Task: estimate the r²SCAN, against HSE06's band edges result for interstitial As in La3YO6 (R-3).
Answer: position of the defect's donor level below E_CBM 2.45 eV, acceptor level above the VBM 2.94 eV and distance of the deepest charge transition level from the closer band edge 2.51 eV

Q: What does HSE06 give for Cu2HgSnTe2Se2 (Fmm2, No. 42)?
A: The calculated Eg^dir is 0.20 eV and the calculated energy gap including spin-orbit interaction is 0.05 eV.

Q: What does r²SCAN give for a (010)-oriented surface of PuSi (Pnma, No. 62)?
A: The vacuum work function is 3.31 eV.

Task: estimate the r²SCAN result for ReMn2B (Cmcm, No. 63).
Answer: ρ_calc 11.63 g/cm3, decomposition energy (negative if stable) -2 meV per atom, crystal binding energy relative to isolated atoms 5.30 eV/atom and Fermi-level density of states 0.32 per eV per atom

Q: What does r²SCAN+rVV10 give for Cu2GaTe3 (Imm2, No. 44)?
A: The bulk modulus B0 is 60 GPa.

Q: What does HSE06 give for Sr3Ga8Sn(SeO3)16 (P1, No. 1)?
A: The cell volume per atom is 14.0 Å3/atom.

Q: What does r²SCAN give for hexagonal WC?
A: The cell volume per atom is 10.4 Å3/atom.
As measured, WC (P-6m2) has a volume of 10.32 Å³/atom (diffraction).

Q: What does r²SCAN+rVV10 give for chalcopyrite BeSnAs2?
A: The shallow-donor binding energy in the hydrogenic effective-mass approximation is 27.5 meV, the aB* of a hydrogen-like donor is 19.3 Å and the static dielectric constant for point-charge screening is 13.2.